Computed values

DFT (r2SCAN) run on Al3Mn4Hf2C3 (Cmcm, no. 63) finished: B_0 = 131 GPa
r2SCAN+rVV10 run on MgCs2Te2 (P-4m2, no. 115) finished: B_0 = 21 GPa
DFT (r2SCAN) run on Nb3V2Te4 (Cm) finished: B_0 = 51 GPa
DFT (r2SCAN) run on Al5PdCu4O10 (C2/m, no. 12) finished: B_0 = 191 GPa
r2SCAN+U run on SrCoO(AsO4) (C2/c) finished: B_0 = 109 GPa
DFT (r2SCAN) run on SrCu2O3 (I41/amd) finished: B_0 = 110 GPa
DFT (r2SCAN) run on KCN (Cc, no. 9) finished: B_0 = 16 GPa [measured: KCN (cubic, Fm-3m): bulk modulus 14.3 GPa (single crystal, 298 K, derived from single-crystal elastic constants)]
r2SCAN+U run on VB2O4 (Cc) finished: B_0 = 169 GPa
DFT (r2SCAN) run on WHfO4 (P-421m, no. 113) finished: B_0 = 257 GPa
r2SCAN+U run on Co9Cu3O16 (Cm, no. 8) finished: B_0 = 214 GPa
r2SCAN+rVV10 run on Ca2C (P42/mnm, no. 136) finished: B_0 = 51 GPa
DFT (r2SCAN) run on Co2TiH6 (Immm, no. 71) finished: B_0 = 99 GPa
DFT (r2SCAN) run on Cr2NbC2 (R-3m, no. 166) finished: B_0 = 156 GPa
DFT (r2SCAN) run on MnCoAl2 (P4/mmm) finished: B_0 = 119 GPa
DFT (r2SCAN) run on VNi2Te2 (P4mm, no. 99) finished: B_0 = 73 GPa
r2SCAN+U+rVV10 run on delafossite InCuO2 (R-3m, no. 166) finished: B_0 = 142 GPa
DFT (r2SCAN) run on Na2Mg6C7O21 (P-3c1, no. 165) finished: B_0 = 104 GPa
DFT (r2SCAN) run on NiCoV6 (Pm-3, no. 200) finished: B_0 = 222 GPa
r2SCAN+rVV10 run on GaCdTe2I (Cm, no. 8) finished: B_0 = 24 GPa
r2SCAN+rVV10 run on Sn18MgS41 (P1, no. 1) finished: B_0 = 22 GPa
DFT (r2SCAN) run on α-Mg2P2O7 (P21/c) finished: B_0 = 119 GPa
DFT (r2SCAN) run on AlYO3 (Cmcm, no. 63) finished: B_0 = 213 GPa [measured: AlYO3 (Pnma): bulk modulus 204 GPa (room-temperature measured value quoted from Poirier)]
DFT (r2SCAN) run on ZrAgNSe (Pmn21, no. 31) finished: B_0 = 91 GPa
r2SCAN+U run on VMn2F6 (P42/mnm, no. 136) finished: B_0 = 98 GPa